DFT results

According to PBEsol, a neutral As-on-Al antisite (site 1 of 3) in Ga4Al3P4As3 [Imm2] (28-atom cell, from the pure elements) has a formation energy of 2.55 eV.
According to r2SCAN+rVV10, a freestanding sheet of ZrReSe4 [C2/m] (1 ML) has a ⟨d_NN⟩ of 2.559 Å, a z_max − z_min of the atomic positions of 3.611 Å, a length of lattice vector a of 6.943 Å and a cell length b of 12.17 Å.
According to HSE06, Au incorporated on the Ti sublattice in anatase titania (1 out of 10) (remark: doubtful) has a calculated max. energy gap near E_F of 1.738 eV. As measured, undoped TiO2 (I41/amd) has an optical gap of 3.2 eV (the edge, not the first allowed direct transition, at room temperature, by optical absorption).
At the r2SCAN+D3(BJ) level, a neutral C interstitial in MgY8S4 [C2/m] (simulation box of 26 atoms) shows an electronic DOS in a window of about ±0.4 eV centered on the Fermi energy of 0.630 states/eV per atom.